Computed values

According to MS1, ordered Cd0.25Zn0.75Se (Amm2) has a calculated widest DOS gap near the Fermi level EF of 1.347 eV and a calculated HOMO-LUMO energy gap ΔEHL of 1.347 eV. In the lab, Cd0.25Zn0.75Se (alloy, F-43m) shows a band gap of 2.46 eV (film, 15 K, photoluminescence).
At the r²SCAN level, K2UBr6 (Fm-3m) shows a highest spin moment of any atom of 2.133 μB.
According to r2SCANh, Ca2MgMoO6 (Fm-3m) has a calculated band-gap energy of 3.19 eV.
At the PBEsol level, Na3Cu3P2Se2S6 (P1) shows an effective mass of electrons of 0.27 m₀.
At the r2SCAN+D3(BJ) level, BiSb3As4Se4 (Cm) shows a ΔHf of -0.11 eV atom⁻¹.
At the HSE06 level, a (100) slab of LaPtPdGa2 (P4/nmm) (8.6 Å slab) shows an electron work function of 3.89 eV.
According to HSE06, a neutral Te vacancy (site 7 of 7) in Mg2CdHg4Te7 (Cm) (42-atom cell) has a calculated widest DOS gap near the Fermi level EF of 0.637 eV and a calculated HOMO-LUMO energy gap ΔEHL of 0.637 eV.
According to r2SCAN+SOC, a Nb-on-W substitution (next to 8 W) in Ta4W5 (I4/mmm) (1-in-15 replacement) has a substitution energy E_sub of 0.09 eV.